crystal; space group; experiment; functional; volume [Å³/atom]
Zr4ON3; Pm-3m; -; DFT (r2SCAN); 12
gamma-MgH2; Pbcn; MgH2 (P42/mnm): volume = 10.27 Å³/atom (diffraction); hybrid DFT (HSE06); 10
chromia (Cr2O3); Pbcn; Cr2O3 (R-3c): volume = 9.65 Å³/atom (diffraction); r²SCAN+U; 9
TaNbGeSi3; P4mm; -; DFT (r2SCAN); 15